DFT results

GGA-PBEsol run on HfRh3 (Pm-3m), -2.4% biaxial strain in the (001) plane finished: volume = 14.4 Å³ per atom [experiment: unstrained HfRh3 (Pm-3m): volume 14.96 Å³/atom (diffraction)]
PET-MAD-S 1.6 (machine-learned potential) run on WMoPt2 (Pm), +1.5% uniaxial strain along [001] finished: volume = 15.4 Å³ per atom